[PBEsol] MgP2O6 (magnesium metaphosphate) (P4_2/mnm): elastic stiffness constant C13 = 140.9 GPa, elastic stiffness constant C33 = 635.6 GPa, elastic stiffness constant C44 = 168.9 GPa, Poisson's ratio (Hill) = 0.256
[HSE06@PBE] Ag6STeCl2 (C2): theoretical band gap E_g = 1.4 eV
[r2SCAN] ordered In0.4Ga0.2Al0.4P (R3m): direction-averaged hole mass m_h (harmonic mean) = 0.292 m_0
[PBE] C15 HfZn2 (Fd-3m): Poisson's ratio (Hill) = 0.281, aggregate compressional wave velocity V_P = 4.250 km/s, polycrystalline transverse sound velocity = 2.345 km/s, θ_D from elastic constants = 305.3 K; vs experimental value: Debye temperature = 289 K (calorimetric, low-temperature thermal measurement)
[LDA] Fe2SSe (P4mm) (remark: doubtful): density of electronic states g(E) within roughly 0.2 eV on either side of the Fermi level = 0.613 states/eV per atom, mean magnitude of the group velocity on the Fermi surface = 2.877 10⁵ m/s
[PBEsol] NbCrSe2 (P-6m2), +1% (10-10) biaxial strain (remark: not the ground state): magnetization M = 1.1 Bohr magnetons per atom
[LDA (VWN)] alpha-zirconium nitride chloride (Pmmn): theoretical band gap E_g = 1.8 eV; vs experimental value: ZrNCl (R-3m): band gap = 3.0 eV
[r2SCAN] InAu3O2 (Pmma): ρ_calc = 10.59 g/cm^3, average nearest-neighbor distance = 2.095 Å
[PET-OMat-S (machine-learned potential)] In2GaAs3 (I-4m2), under biaxial strain of +2.4% in the (001) plane, other dimensions fixed: E_strained − E_unstrained = 10.74 meV/atom, ⟨σ_∥⟩ (tension positive) = 2.433 GPa
[PET-OMat-S (machine-learned potential)] B20 cobalt monosilicide (P2_13): cell volume per atom = 11 Å³/atom
[HSE06] zinc blende boron nitride: theoretical E_g^dir = 10.52 eV; vs experimental value: BN (hexagonal (layered), P63/mmc): smallest direct gap = 6.42 eV (film, 300 K, photocurrent excitation spectroscopy)
[PET-OMat-S (machine-learned potential)] Al8BGe5 (R-3m): minimum optical phonon frequency ω_min at the Γ point (imaginary modes negative) = 22.69 cm⁻¹
[PBEsol] Nb3Co3Ge2Si (P-62m), -2% (10-10) biaxial strain: cell length c = 3.593 Å, ρ_calc = 8.742 g/cm^3, average nearest-neighbor distance = 2.414 Å, minimum first-shell coordination distance d_min of Co = 2.305 Å, maximum first-shell bond length around cobalt = 2.896 Å, ε_⊥ (normal to the (10-10) plane) = 1.964 %
[PBEsol] ordered Cd0.5Zn0.5Mn2O4 (F222), +3% (001) biaxial strain: maximum first-shell bond length around oxygen = 2.179 Å, ε_⊥ (normal to the (001) plane) = -4.668 %
[rev-vdW-DF2] YAl2 (Fd-3m): density of electronic states g(E) within roughly 0.2 eV on either side of the Fermi level = 0.624 states/eV per atom, Hill shear modulus = 59.57 GPa, aggregate Young's modulus Y (VRH) = 143.3 GPa, elastic stiffness constant C11 = 173.1 GPa, elastic stiffness constant C12 = 33.88 GPa, elastic stiffness constant C44 = 53.70 GPa; vs experimental value: C11 = 171 GPa
[PBE] Cu2SiO4 (I4_1/amd): formation enthalpy = -1.4 eV atom⁻¹